monoclinic AgCNS by LC-ωPBE → calculated band-gap energy 8.5 eV; vs experimental value: AgCNS (C2/c): band gap = 3.4 eV (powder, nanostructure, diffuse reflectance)
AlN₄P₄Sb₇ in P3m1, no. 156 by HSE06 (remark: doubtful: the smearing may have much effect on the result) → calculated band-gap energy 0.2 eV
Rh₅Ta in Cmmm, no. 65, (010)-plane biaxial strain: +1% by HSE06 → calculated band-gap energy 0.0 eV
Cl₆PtRa in R-3m, no. 166, (0001)-plane biaxial strain: +0.75% by MN12-SX → calculated band-gap energy 3.3 eV
Ag₂P₄Pb₃Zn₂ in P-3m1, no. 164, same cell size and shape as Ca₃Ag₂Zn₂P₄ by HSE06 → calculated band-gap energy 0.0 eV
CoNi₂Pb in F-43m, no. 216, same cell size and shape as Ni₂CoSn by MGGAC → calculated band-gap energy 0.0 eV
In₂PbRb₂Sn in P4mm, no. 99 by PBEsol+D3 → calculated band-gap energy 0.0 eV
Mo₂S₂Se₄W in Cm, no. 8, (001)-plane biaxial strain: -3.6% by GFN1-xTB (tight binding) → calculated band-gap energy 1.1 eV
HfVMo2N2 in Amm2 by PBEsol → calculated band-gap energy 0.0 eV
PtTiMoS6 in P3m1 by PBEsol+DMFT → calculated band-gap energy 0.0 eV
P₄SSc₅ in I4/mmm, no. 139, at 9 GPa by HSE06 → calculated band-gap energy 0.0 eV
Cd₃SeTe₅Zn₃ in P2/m, no. 10, at 6 GPa by HSE06 → calculated band-gap energy 0.0 eV